Simulation summary

Task: estimate the PBE0@PBE result for the (100) surface of GaB2As3 in Imm2 (3.6 Å film).
Answer: ionization potential 6.07 eV

Task: estimate the LDA result for hexagonal GaInS$_2$ in No. 186.
Answer: electron effective mass 0.14 m0

Q: What does PBEsol+D3 give for L12 Cu$_3$Au in No. 221 (remark: doubtful: it includes the strain energy of another functional's geometry)?
A: The enthalpy of formation is -0.11 eV/atom.
Measurements on it find a formation enthalpy of -29 kJ/mol, or -0.074 eV/atom (320 K).

Q: What does GGA-PBEsol give for substitutional mercury on the gallium site (Hg$_{Ga}$) in tetragonal GaInCu$_2$Se$_4$ in No. 82 (1 of 4 replaced)?
A: The unit-cell edge length a is 5.660 Å, the length of lattice vector c is 11.47 Å, the doped-site bond distance d$_{avg}$, averaged over the 4 nearest neighbours is 2.624 Å and the change in cell volume per atom is 1.196 %.

Q: What does GGA-PBE give for substitutional silicon on the gallium site (Si$_{Ga}$) in tetragonal gallium(III) arsenide in No. 119 (doped with 12.5% silicon and biaxially strained by -2% in the (001) plane)?
A: The unit-cell edge length a is 3.997 Å, the length of lattice vector c is 5.908 Å, the doped-site bond distance d$_{avg}$, averaged over the 4 nearest neighbours is 2.454 Å and the change in cell volume per atom is 0.684 %.

Q: What does HSE06@PBE give for the (311) surface of antifluorite lithium telluride (11.8 Å slab)?
A: The ionization potential is 5.12 eV.

Task: estimate the GGA-PBEsol result for a (110) thin film of CuAl (thickness ≈ 8 Å, Ni substituted for the outermost Al).
Answer: vacuum work function 4.66 eV

Q: What does HSE06@PBE give for monoclinic Sn$_4$Se$_5$S$_3$ in No. 8?
A: The calculated band-gap energy is 1.21 eV.